First-principles data

- BaIn2Sb4 (Pnma): HSE06 calculated lowest direct bandgap 0.65 eV, calculated energy gap including spin-orbit interaction 0.49 eV [measured: band gap 0.1 eV (approximate)]
- Mg2RuO4 (P4122): r2SCAN calculated lowest direct bandgap 0.39 eV
- Li7TaO6 (R3): HSE06 calculated lowest direct bandgap 6.36 eV, calculated energy gap including spin-orbit interaction 6.09 eV
- Ga2GeSe (I-42d): HSE06 calculated lowest direct bandgap 1.05 eV, calculated energy gap including spin-orbit interaction 0.94 eV
- Ruddlesden-Popper Sr3Cr2O7 (I4/mmm): r2SCAN+U calculated lowest direct bandgap 0.52 eV
- NaLaO2 (R-3m): HSE06 calculated lowest direct bandgap 5.82 eV, ρ 4.98 g cm⁻³, energy relative to competing phases 53 meV atom⁻¹
- chalcopyrite BeSiAs2: HSE06 calculated lowest direct bandgap 1.66 eV, calculated energy gap including spin-orbit interaction 1.56 eV
- Zn4TeSe3 (I-42m): HSE06 calculated lowest direct bandgap 2.24 eV
- AgCuGa2Se4 (I-4): HSE06 calculated lowest direct bandgap 1.32 eV, ρ 5.51 g cm⁻³, energy relative to competing phases 10 meV atom⁻¹
- HBO2 (metaboric acid) (P21/c): HSE06 calculated lowest direct bandgap 8.55 eV
- LiTlO2 (I41/amd): HSE06 calculated lowest direct bandgap 2.52 eV
- Sr3Sn2O7 (Cmcm): HSE06 calculated lowest direct bandgap 4.21 eV
- AlAsO4 (aluminum arsenate) (I41md): HSE06 calculated lowest direct bandgap 2.90 eV
- CaVSiO5 (P21/c): HSE06 calculated lowest direct bandgap 2.89 eV, ρ 3.65 g cm⁻³, energy relative to competing phases 5 meV atom⁻¹
- K6MnS4 (P63mc): HSE06 calculated lowest direct bandgap 2.72 eV
- Tl2WCl6 (I4/mmm): r2SCAN calculated lowest direct bandgap 0.35 eV
- NaB3S5 (Pna21): HSE06 calculated lowest direct bandgap 3.78 eV
- RbMnF4 (P21/c): r2SCAN+U calculated lowest direct bandgap 2.12 eV, calculated energy gap including spin-orbit interaction 2.06 eV
- Sr8Y4CuW3O24 (P-1): HSE06 calculated lowest direct bandgap 2.79 eV, ρ 6.16 g cm⁻³, energy relative to competing phases 43 meV atom⁻¹
- scheelite-type strontium tungstate: r2SCAN calculated lowest direct bandgap 4.97 eV
- SrPb2SnTe4 (R-3m): HSE06 calculated lowest direct bandgap 1.21 eV
- half-Heusler TiCoSb (F-43m): HSE06 calculated lowest direct bandgap 2.39 eV, calculated energy gap including spin-orbit interaction 1.39 eV
- zinc blende aluminum nitride: HSE06 calculated lowest direct bandgap 5.56 eV [measured: AlN (F-43m): smallest direct gap 5.93 eV (film, spectroscopic ellipsometry)]
- α-lithium aluminum hydride: HSE06 calculated lowest direct bandgap 6.05 eV